DFT results

Task: estimate the optB88-vdW result for orthorhombic W5Ag intermetallic in Cmmm, orthorhombic.
Answer: V/N 17 Å^3/atom

Task: estimate the r²SCAN result for trigonal lanthanum tin germanide (LaSn2Ge2) in P-3m1, trigonal.
Answer: V/N 27 Å^3/atom

Q: What does LDA give for HgF in I4/mmm (remark: doubtful: it relaxed to a cell whose proportions differ from the given one's by over 8%)?
A: The V/N is 16 Å^3/atom.
In the lab, HgF (I4/mmm) shows a volume of 18.25 Å³/atom (diffraction).

Q: What does LDA give for cubic niobium rhodium bismuth antimonide (Nb4Rh4Bi3Sb) in P-43m, cubic (remark: doubtful)?
A: The V/N is 20 Å^3/atom.